Simulation summary

[optPBE-vdW] rhombohedral Hf2ZrTiN4 (space group R-3m), (11-20) face, slab thickness = 6.3 Å (remark: doubtful): mean density of states in a window of roughly ±0.2 eV centred on EF = 0.560 states/eV per atom
[BLYP] PdAg (space group P-6m2) (remark: doubtful: it includes the strain energy of another functional's geometry): ΔHf = 0.00 eV per atom
[HSE] Ru9Ir (space group P-6m2): isotropic shear modulus μ (Hill approximation) = 228.0 GPa, isotropic Young's modulus in the Voigt–Reuss–Hill (VRH) scheme = 567.7 GPa, C11 = 676.2 GPa, C12 = 221.8 GPa, C13 = 196.1 GPa, C33 = 764.0 GPa
[PET-OMat-S (machine-learned potential)] hexagonal BaSr2Ag6 (space group P6/mmm): volume per atom = 28.5 Å3/atom
[OFR2] cubic ZrFeRhGa (space group F-43m) (remark: doubtful: it includes the strain energy of another functional's geometry): ΔHf = -0.56 eV per atom
[DFT-LDA] tetragonal ScZrPd6 (space group P4/mmm), hafnium substituting for zirconium, sublattice concentration 1/4 (remark: doubtful: it includes the strain energy of another functional's geometry): energy of substitution = -0.21 eV
[GW (G₀W₀@r²SCAN)] CuRhSnSe4 (space group Imma): calculated maximum bandgap in the neighbourhood of the Fermi energy = 0.624 eV, calculated E_LUMO − E_HOMO = 0.624 eV
[HISS] orthorhombic K2PtSb2 (space group Cmcm), (100) face, slab thickness = 6.9 Å: electron affinity χ = 1.58 eV
[r²SCAN] HfNbNiSi2 (space group C2/m), (010) surface, 7.6 Å film: E_surf = 2.52 J m-2
[r²SCAN] monoclinic NbW6Al (space group C2/m): lattice parameter along the a axis = 7.778 Å, cell length b = 4.484 Å, unit cell dimension c = 7.777 Å, ρ_calc = 15.89 g/cc, nearest-neighbor distance averaged over all atoms = 2.723 Å, average distance from Nb to its 8 nearest neighbors = 2.736 Å
[HSE] monoclinic Na4MgSi2Se6 (space group C2), neutral missing sodium atom (site 3 of 4), 26-atom host supercell: calculated maximum bandgap in the neighbourhood of the Fermi energy = 3.612 eV, calculated E_LUMO − E_HOMO = 0.000 eV [experiment: undoped Na4MgSi2Se6 (monoclinic, C2): band gap = 2.85 eV]
[r²SCAN+rVV10] beta-Al2TiO5 (space group Cmcm), Se substituting for Al, 1 in 12: calculated maximum bandgap in the neighbourhood of the Fermi energy = 2.387 eV, calculated E_LUMO − E_HOMO = 0.000 eV
[GGA-PBEsol] orthorhombic Sr2CaO3 (space group Fddd), sodium substituting for calcium, sublattice concentration 1/4 (remark: doubtful: the moment doesn't fit the electron count, so bands are partly filled on this k-mesh): total spin moment per cell = 0.864 μB, highest spin moment of any atom = 0.097 μB
[r²SCAN] tetragonal CaMg2Cu2 (space group I4/mmm), (100) face, slab thickness = 6.2 Å: workfunction = 3.50 eV
[MS-PBEl] rhombohedral Mg3Bi2 (space group R-3c), (0001) face, slab thickness = 14.3 Å: calculated Eg^dir = 0.492 eV
[HSE] monoclinic Ba2ScP2 (space group C2/c), neutral missing barium atom, 30-atom host supercell: mean density of states in a window of roughly ±0.4 eV centred on EF = 0.495 states/eV per atom
[HSE] MgHg2Zn2Te5 (space group R3m), (11-20) surface, 8.9 Å film: electron affinity χ = 3.67 eV
[r²SCAN+SOC] tetragonal NbW5Mo4 (space group P4/mmm), (110) face, slab thickness = 6.7 Å: workfunction = 4.78 eV
[HSE] tetragonal LuFe4Ge2 (space group P4_2/mnm): magnetic moment per atom = 1.49 μ_B/atom
[r²SCAN+D3(BJ)] Ag2HgGeS3Te (space group Cm), (010) surface, 8.0 Å film: E_surf = 0.39 J m-2
[HSE] Pt5GaBi (space group P4/mmm), Ag substituting for Bi, 1 in 4: mean density of states in a window of roughly ±0.4 eV centred on EF = 0.376 states/eV per atom
[r²SCAN] tetragonal RhCo (space group I4_1/amd), (110) face, slab thickness = 5.1 Å: mean density of states in a window of roughly ±0.2 eV centred on EF = 0.756 states/eV per atom, highest spin moment of any atom = 2.248 μB
[r²SCAN] tetragonal Sr2ScO3F (space group P4/nmm), neutral missing strontium atom (5-fold site), 28-atom host supercell: calculated maximum bandgap in the neighbourhood of the Fermi energy = 4.064 eV, calculated E_LUMO − E_HOMO = 0.000 eV [experiment: undoped Sr2ScO3F (K2MgF4-type layered perovskite, I4/mmm): band gap = 5.38 eV (powder, diffuse reflectance spectroscopy)]
[GGA-PBEsol] tetragonal Ba2SrGaO (space group P4/mmm): bulk modulus K = 38 GPa